Calculations on cubic perovskite KVF$_3$ with r²SCAN+U yield a maximum local moment m$_{max}$ of 2.26 μ_B, a volume magnetization μ$_{0M}$ of 0.00 T and an E(lowest non-FM order) − E(FM) of -36 meV per magnetic atom. With DFT (r2SCAN), we obtain for Co6InN3 (Pmm2) (remark: the magnetic order is undecided) a maximum local moment m$_{max}$ of 2.08 μ_B, a volume magnetization μ$_{0M}$ of 0.81 T, an abs((N_↑ − N_↓)/(N_↑ + N_↓)) at E$_F$ of 50 % and an E(lowest non-FM order) − E(FM) of 0.0 meV per magnetic atom. Calculations on BaNiTe$_3$ (C2/m) with DFT (r2SCAN) (remark: the magnetic order is undecided) yield a maximum local moment m$_{max}$ of 0.37 μ_B, a volume magnetization μ$_{0M}$ of 0.02 T, an abs((N_↑ − N_↓)/(N_↑ + N_↓)) at E$_F$ of 21 % and an E(lowest non-FM order) − E(FM) of 0.0 meV per magnetic atom. With DFT (r2SCAN), we obtain for Ti$_5$Si$_2$O (Pbam) a maximum local moment m$_{max}$ of 0.54 μ_B, a volume magnetization μ$_{0M}$ of 0.00 T, an abs((N_↑ − N_↓)/(N_↑ + N_↓)) at E$_F$ of 0.00 % and an E(lowest non-FM order) − E(FM) of -12 meV per magnetic atom. With hybrid DFT (HSE06), we obtain for Li$_4$NbO$_5$ (P$\bar{1}$) (remark: the magnetic order is undecided) a maximum local moment m$_{max}$ of 0.60 μ_B, a volume magnetization μ$_{0M}$ of 0.12 T and an E(lowest non-FM order) − E(FM) of 0.0 meV per magnetic atom. Calculations on MnTh$_2$N$_4$ (I4/mmm) with DFT (r2SCAN) yield a maximum local moment m$_{max}$ of 2.28 μ_B, a volume magnetization μ$_{0M}$ of 0.00 T and an E(lowest non-FM order) − E(FM) of -208 meV per magnetic atom. Calculations on VAu2N (Imm2) with DFT (r2SCAN) yield a maximum local moment m$_{max}$ of 0.76 μ_B, a volume magnetization μ$_{0M}$ of 0.00 T, an abs((N_↑ − N_↓)/(N_↑ + N_↓)) at E$_F$ of 0.00 % and an E(lowest non-FM order) − E(FM) of -43 meV per magnetic atom. Calculations on Cu$_2$ZnMn(AsO$_4$)$_2$ (C2/m) with DFT (r2SCAN) yield a maximum local moment m$_{max}$ of 4.19 μ_B, a volume magnetization μ$_{0M}$ of 0.00 T and an E(lowest non-FM order) − E(FM) of -4 meV per magnetic atom. Calculations on Lu$_2$NiO$_5$ (C2/m) with r²SCAN+U (remark: the magnetic order is undecided) yield a maximum local moment m$_{max}$ of 1.80 μ_B and a volume magnetization μ$_{0M}$ of 0.00 T. With DFT (r2SCAN), we obtain for Cu$_7$MgRh$_6$O$_{14}$ (P$\bar{1}$) (remark: the magnetic order is undecided) a maximum local moment m$_{max}$ of 0.65 μ_B, a volume magnetization μ$_{0M}$ of 0.04 T and an E(lowest non-FM order) − E(FM) of 0.0 meV per magnetic atom. Calculations on CuCr2O4 (Pnma) with r²SCAN+U yield a maximum local moment m$_{max}$ of 2.43 μ_B, a volume magnetization μ$_{0M}$ of 0.83 T and an E(lowest non-FM order) − E(FM) of -93 meV per magnetic atom. As measured, CuCr2O4 (Fddd) has an ordered moment of 2.61 μB (for Cr, 2 K, neutron powder diffraction). As measured, CuCr2O4 (tetragonally distorted normal spinel, I41/amd) has a saturation moment per atom of 0.071 μB. With r²SCAN+rVV10, we obtain for ZrW2O7 (Pc) a maximum local moment m$_{max}$ of 0.13 μ_B, a volume magnetization μ$_{0M}$ of 0.01 T and an abs((N_↑ − N_↓)/(N_↑ + N_↓)) at E$_F$ of 16 %. With DFT (r2SCAN), we obtain for Hf$_2$V$_5$Ni$_3$ (P4/mmm) a maximum local moment m$_{max}$ of 1.43 μ_B, a volume magnetization μ$_{0M}$ of 0.00 T, an abs((N_↑ − N_↓)/(N_↑ + N_↓)) at E$_F$ of 0.00 % and an E(lowest non-FM order) − E(FM) of -45 meV per magnetic atom. Calculations on Mn$_2$GeWO$_6$ (R3) with r²SCAN+U yield a maximum local moment m$_{max}$ of 4.14 μ_B, a volume magnetization μ$_{0M}$ of 0.00 T and an E(lowest non-FM order) − E(FM) of -76 meV per magnetic atom. Calculations on CoSnF4 (P2/c) with r²SCAN+U+rVV10 yield a maximum local moment m$_{max}$ of 2.64 μ_B, a volume magnetization μ$_{0M}$ of 0.00 T and an E(lowest non-FM order) − E(FM) of -7 meV per magnetic atom. With DFT (r2SCAN), we obtain for Y5B (P21/c) (remark: the magnetic order is undecided) a maximum local moment m$_{max}$ of 0.41 μ_B, a volume magnetization μ$_{0M}$ of 0.14 T, an abs((N_↑ − N_↓)/(N_↑ + N_↓)) at E$_F$ of 12 % and an E(lowest non-FM order) − E(FM) of -1 meV per magnetic atom. With DFT (r2SCAN), we obtain for CaAg$_2$WS$_4$ (Imma) a maximum local moment m$_{max}$ of 0.96 μ_B, a volume magnetization μ$_{0M}$ of 0.00 T, an abs((N_↑ − N_↓)/(N_↑ + N_↓)) at E$_F$ of 0.00 % and an E(lowest non-FM order) − E(FM) of -34 meV per magnetic atom. With DFT (r2SCAN), we obtain for CaIrO$_4$ (C2/c) a maximum local moment m$_{max}$ of 0.89 μ_B, a volume magnetization μ$_{0M}$ of 0.00 T and an E(lowest non-FM order) − E(FM) of -62 meV per magnetic atom. Calculations on MnRhAl$_2$ (P4/mmm) with DFT (r2SCAN) yield a maximum local moment m$_{max}$ of 2.89 μ_B, a volume magnetization μ$_{0M}$ of 0.56 T, an abs((N_↑ − N_↓)/(N_↑ + N_↓)) at E$_F$ of 14 % and an E(lowest non-FM order) − E(FM) of 25 meV per magnetic atom. With r²SCANh, we obtain for SrFe4O7 (P-31c) a maximum local moment m$_{max}$ of 3.93 μ_B, a volume magnetization μ$_{0M}$ of 0.00 T and an E(lowest non-FM order) − E(FM) of -311 meV per magnetic atom. With DFT (r2SCAN), we obtain for Sc$_2$Fe$_3$Si$_3$ (Cmcm) a maximum local moment m$_{max}$ of 2.51 μ_B, a volume magnetization μ$_{0M}$ of 0.00 T, an abs((N_↑ − N_↓)/(N_↑ + N_↓)) at E$_F$ of 0.00 % and an E(lowest non-FM order) − E(FM) of -20 meV per magnetic atom. With r²SCAN+rVV10, we obtain for Ca$_5$CAs$_2$ (Pbam) (remark: the magnetic order is undecided) a maximum local moment m$_{max}$ of 0.11 μ_B and a volume magnetization μ$_{0M}$ of 0.00 T. Calculations on MgFeGe (Pnnm) with DFT (r2SCAN) yield a maximum local moment m$_{max}$ of 2.67 μ_B, a volume magnetization μ$_{0M}$ of 0.00 T, an abs((N_↑ − N_↓)/(N_↑ + N_↓)) at E$_F$ of 0.00 % and an E(lowest non-FM order) − E(FM) of -79.8 meV per magnetic atom. Calculations on Mn3Fe2SiC (Fd-3m) with DFT (r2SCAN) yield a maximum local moment m$_{max}$ of 2.72 μ_B, a volume magnetization μ$_{0M}$ of 0.00 T, an abs((N_↑ − N_↓)/(N_↑ + N_↓)) at E$_F$ of 0.00 % and an E(lowest non-FM order) − E(FM) of -26 meV per magnetic atom.